Crystal; Space group; System; Functional; Remark; Result; expt.
RhRbTe2; P-3m1; on the lattice of KRhTe2; DFT-HSE06; -; computed bandgap 1.09 eV; -
cobalt sulfarsenide (CoAsS); Pmn21; +2.4% shear strain between [010] and [001]; CHGNet 0.3.0 (machine-learned potential); -; min. optical phonon freq. at Γ (imag. as negative) 86.68 cm-1; -
gamma-TeO2; P212121; -1.2% uniaxial strain along [100]; DFT-r2SCAN; without LO-TO splitting; ω_max(Γ) 812 cm-1; unstrained TeO2 (alpha-TeO2 tetragonal, P41212): highest zone-centre phonon = 784 cm⁻¹ (single crystal, polarized Raman)
SrInF6; Fm-3m; -; DFT (LDA); without LO-TO splitting; ω_max(Γ) 538 cm-1; -
BaPtGe3; I4mm; -; DFT-PBEsol; -; enthalpy of formation -0.71 eV per atom; -
BaSrCuGa; R3m; -; DFT-r2SCAN; -; V/N 36.0 A^3/atom; -
MgGaP; P4/nmm; -; DFT-HSE06; -; computed bandgap 0.00 eV; -
Cd3HgSTe3; Pm; -; DFT-r2SCAN; -; enthalpy of formation -0.49 eV per atom; -